La1 Li1 S1 Se2 Sr1 (space group Cmcm, #63); PBEsol; harmonic average of the effective mass of holes over crystal directions: 0.719 m_0; shear modulus (VRH average): 20.11 GPa; Young's modulus E in the Hill approximation: 52.67 GPa; ν (Hill average): 0.310; aggregate compressional wave velocity VP: 3.943 km s⁻¹
CaIn2S4 (space group Cccm), on the lattice of CaGa2S4; vdW-DF-cx; computed lowest direct bandgap: 2.280 eV; vs lab value: unstrained CaIn2S4 (Fd-3m): optical gap = 2.03 eV (powder, direct, hydrothermal microspheres, UV-Vis DRS Tauc plot)
Cs1 F6 Li1 Zn1 (space group P312, #149), +1.5% shear strain between [11-20] and [1-100]; r²SCAN; mean nearest-neighbour distance: 2.009 Å; distance from zinc to the closest atom in its first coordination shell: 1.883 Å; distance from Zn to its farthest first-shell neighbor: 1.894 Å
Ag2 Al1 Co3 (space group C2/m, #12); PET-OMat-S (machine-learned potential); softest optical mode frequency at q = 0 (negative if unstable): 85.69 cm-1
Ag1 Br6 Cu1 (space group R-3, #148); r²SCAN (remark: without LO-TO splitting); highest phonon wavenumber at q = 0 (without LO–TO splitting): 195 cm-1
C2 Ga1 Ge1 V4 (space group P-6m2, #187); PET-OMat-S (machine-learned potential); shear modulus (VRH average): 116.3 GPa; Young's modulus E in the Hill approximation: 284.1 GPa; elastic stiffness coefficient c11: 306.3 GPa; elastic stiffness coefficient c12: 90.93 GPa; elastic stiffness coefficient c13: 111.2 GPa; elastic stiffness coefficient c33: 289.8 GPa
Hf2 S2 Se1 Te3 Zr1 (space group Cm, #8); PET-MAD-S 1.6 (machine-learned potential) (remark: doubtful: it includes the strain energy of another functional's geometry); excess enthalpy over a mechanical mixture of C2/m Hf2ZrS2Se4 and C2/m Hf2ZrS2Te4: -0.953 meV per atom
La1 N2 W1 (space group P4/mmm, #123); PET-OMat-S (machine-learned potential) (remark: without LO-TO splitting); highest phonon wavenumber at q = 0 (without LO–TO splitting): 583 cm-1
TaCu5Al4 (space group P4/mmm); r²SCAN (remark: without LO-TO splitting); highest phonon wavenumber at q = 0 (without LO–TO splitting): 315 cm-1
Heusler FeCo2Ge, +1.6% uniaxial strain along [111], other dimensions held; LDA; magnetic moment: 1.3 μB per atom; vs lab value: unstrained FeCo2Ge (Fm-3m): saturation moment per atom = 1.498 μB (polycrystal, saturation magnetization)
Ca1 Cl4 Cs1 Rb1 (space group I4mm, #107), -2.4% biaxial strain in the (001) plane; r2SCANh+SOC; computed lowest direct bandgap: 6.515 eV
CdGaF6 (space group R-3); RPA@r2SCAN; formation energy from the elements: -2.1 eV atom⁻¹
A15 Ta3Sn, -1.2% biaxial strain in the (001) plane; optB88-vdW; computed VBM–CBM gap: 0.0 eV; vs lab value: unstrained Ta3Sn (A15, Pm-3n): band gap = 0 eV (a metal, no gap)
Tl2VF6 (space group Fm-3m), +1.6% uniaxial strain along [111], other dimensions held; PBEsol; spin polarisation near the Fermi level: 100 %; maximum local spin moment: 0.832 μ_B; strain energy Es: 0.419 meV per atom; uniaxial stress (+ tensile, − compressive): 0.446 GPa
S4 Sn3 Sr1 (space group R-3m, #166); DD-RSH-CAM; computed lowest direct bandgap: 0.492 eV
strontium aluminum tantalate (space group I4/m, #87); LDA+U; electron band mass: 0.76 m_0